According to TM, HfIrSi2 [Pmn21] has a volume of 14.9 Å³/atom.
According to BEEF-vdW, cubic Cu4 In1 Lu1 [F-43m, no. 216] has a volume of 15.9 Å³/atom.
According to mBEEF, BaAu2Ga2 [I4/mmm] (+2.25% uniaxial strain along [001]) has a volume of 23.1 Å³/atom.
According to SCAN0, rhombohedral Ce1 Na1 S2 [R-3m, no. 166] has a volume of 24.6 Å³/atom.
According to r2SCAN meta-GGA, monoclinic Cl4 Cs2 In1 Na1 [P2/m, no. 10] has a volume of 34.5 Å³/atom.
According to HSE06 hybrid DFT, cubic Pd1 Si2 [Fm-3m, no. 225] has a volume of 15.9 Å³/atom.
As measured, HfGeO4 (I41/a) at ambient pressure has a volume of 10.34 Å³/atom (diffraction). According to SevenNet-0 (machine-learned potential), orthorhombic hafnium germanate [Cmmm, no. 65] (under an applied pressure of 5 GPa) has a volume of 10.9 Å³/atom.
According to r2SCAN+rVV10, orthorhombic Mo1 Se8 Ti1 W2 [Pmm2, no. 25] has a volume of 21.0 Å³/atom.